{"formula": "Cd30SnSe21S11", "sg": "Cm", "xc": "HSE06", "calculated min. direct gap [eV]": 1.42}
{"formula": "ordered Mg0.5Hg0.5As2", "sg": "F222", "xc": "r2SCAN", "calculated min. direct gap [eV]": 1.29}
{"formula": "alpha-cristobalite SiO2", "observed": "SiO2 (P42/mnm): optical gap = 8.75 eV (single crystal, 290 K, optical absorption threshold)", "xc": "HSE06", "calculated min. direct gap [eV]": 7.51}
{"formula": "ScVO3", "sg": "R-3", "xc": "HSE06", "calculated min. direct gap [eV]": 2.97, "calculated density [g/cm^3]": 4.40, "energy relative to the most stable decomposition products [meV/atom]": 48}
{"formula": "Hf4As8O27", "sg": "P1", "xc": "HSE06", "calculated min. direct gap [eV]": 4.96, "calculated band-gap energy (incl. SOC) [eV]": 4.90}
{"formula": "Sr4PtO6", "sg": "Cmce", "xc": "HSE06", "calculated min. direct gap [eV]": 4.02, "calculated band-gap energy (incl. SOC) [eV]": 3.91}
{"formula": "Na4(BH4)3Br", "sg": "P2/c", "xc": "HSE06", "calculated min. direct gap [eV]": 7.08}
{"formula": "BeSiN2", "sg": "P4_12_12", "xc": "HSE06", "calculated min. direct gap [eV]": 6.62}
{"formula": "InAs", "sg": "R3m", "observed": "InAs (F-43m): density = 5.68 g/cm³ (300 K); InAs (cubic, F-43m): band gap = 0.36 eV (300 K); InAs (zinc blende, F-43m): band gap = 0.42 eV", "xc": "HSE06+D3", "calculated min. direct gap [eV]": 0.64, "calculated band-gap energy (incl. SOC) [eV]": 0.51, "calculated density [g/cm^3]": 5.77, "energy relative to the most stable decomposition products [meV/atom]": 7}
{"formula": "CuMgZnAlSe4", "sg": "I-4", "xc": "HSE06", "calculated min. direct gap [eV]": 2.53}
{"formula": "Ra2CdO3", "sg": "Pnma", "xc": "HSE06", "calculated min. direct gap [eV]": 3.09, "calculated band-gap energy (incl. SOC) [eV]": 2.57}
{"formula": "Ge3Si3N8", "sg": "P-6", "xc": "HSE06", "calculated min. direct gap [eV]": 4.86, "calculated band-gap energy (incl. SOC) [eV]": 4.86, "calculated density [g/cm^3]": 4.35, "energy relative to the most stable decomposition products [meV/atom]": 11}
{"formula": "Gd2Si2O7", "sg": "P2_1/c", "xc": "HSE06", "calculated min. direct gap [eV]": 6.43, "calculated band-gap energy (incl. SOC) [eV]": 6.27}
{"formula": "RaGe", "sg": "P2_12_12_1", "xc": "HSE06", "calculated min. direct gap [eV]": 0.21}
{"formula": "HgTiO3", "sg": "R3c", "xc": "HSE06", "calculated min. direct gap [eV]": 2.79, "calculated band-gap energy (incl. SOC) [eV]": 2.73}
{"formula": "Tb7Cu3Te12", "sg": "P1", "xc": "HSE06", "remark": "4f levels left out", "calculated min. direct gap [eV]": 1.69, "calculated band-gap energy (incl. SOC) [eV]": 0.65}